1. Hf5Al2C3 (R-3m), (01-12) surface plane: DFT (r2SCAN) electron work function 3.8 eV
2. YAlC (Cmcm), (1 1 1) surface plane: r²SCAN+D4 electron work function 3.5 eV
3. SrRu2Ge2B (P4/mmm): DFT (r2SCAN) theoretical bandgap energy 0.0 eV
4. Cu16Cd7ZnO32 (I-4): DFT (PBEsol) ΔHf -0.7 eV per atom
5. Sn4Se3S (Pm): hybrid DFT (HSE06) theoretical bandgap energy 1.1 eV; vs experiment: Sn4Se3S (alloy, Pnma): band gap 0.94 eV (300 K)
6. ZnSiAsP (I212121): DD-r²SCANH with spin-orbit coupling excess of the smallest direct bandgap over the fundamental bandgap at the DD-r2SCANH level 0.08 eV
7. DyH2I (R-3m): hybrid DFT (HSE06) (remark: 4f levels left out) theoretical Eg^dir 2.68 eV, theoretical band gap including spin-orbit coupling 2.24 eV
8. Gd2PdAl6Si4 (R-3m): DFT (r2SCAN) calculated density 4.54 g/cm^3, formation energy ΔEcp relative to the most competing phases -10 meV atom⁻¹, atomisation energy per atom 4.52 eV per atom, total density of states (TDOS) at EF 0.24 per eV per atom
9. tetragonal pentamolybdenum trisilicide (I4/mcm): DFT (r2SCAN) net magnetization 0.0 Bohr magnetons per atom
10. Tl2ZrS3 (P2_1/m), (0 0 1) surface plane: r²SCAN+rVV10 ionization potential 4.4 eV
11. Sr8Cu8BrF31 (Cm): r²SCANh mean atomic volume 14 Å3/atom
12. Sr2FeTaO6 (C2/m): hybrid DFT (HSE06) theoretical bandgap energy 3.6 eV; vs experiment: Sr2FeTaO6 (alloy, Pnma): band gap 2.08 eV (nanostructure, diffuse reflectance)
13. SrPt5 (P6/mmm): DFT (r2SCAN) net magnetization 0.0 Bohr magnetons per atom
14. Ca3Ga2P4 (C2/c): hybrid DFT (HSE06) theoretical Eg^dir 1.79 eV
15. Nb4VO12 (P1): r²SCAN+U bulk elastic modulus 90 GPa
16. ErAuPb (F-43m): DFT (r2SCAN) ΔHf -0.8 eV per atom
17. BiSb3Te6 (R-3m), (0001) surface: r²SCAN+rVV10 surface energy σ 0.2 J/m^2
18. Tb(SeO3)Cl (Pnma): DD-RSH-CAM (remark: 4f levels left out) theoretical electronic band gap from the dielectric-dependent range-separated hybrid DD-RSH-CAM 7.78 eV
19. Cd3BeSe4 (P-43m), Sb atom occupying a Se lattice site (Sb_Se): r²SCAN+rVV10, against HSE06's band edges acceptor level above the VBM 1.30 eV, min(ET − EV, EC − ET) for the deepest defect level 0.83 eV
20. GdHCl2 (P6_3/mmc), (0001) surface plane: r²SCAN+rVV10 ionization potential 7.6 eV
21. InSbTe2 (R-3m): r²SCAN+rVV10 shear modulus of elasticity 25 GPa, modulus of elasticity 63 GPa
22. Pd2In2Ga (P-3m1): DFT (r2SCAN) calculated density 9.15 g/cm^3, formation energy ΔEcp relative to the most competing phases 8 meV atom⁻¹, atomisation energy per atom 3.71 eV per atom, total density of states (TDOS) at EF 0.25 per eV per atom
23. BaCa2Zn2 (Cmmm): DFT (r2SCAN) shear modulus of elasticity 11 GPa, modulus of elasticity 29 GPa
24. Cs24Cr7O25(SeO3) (P1): hybrid DFT (HSE06) theoretical bandgap energy 2.5 eV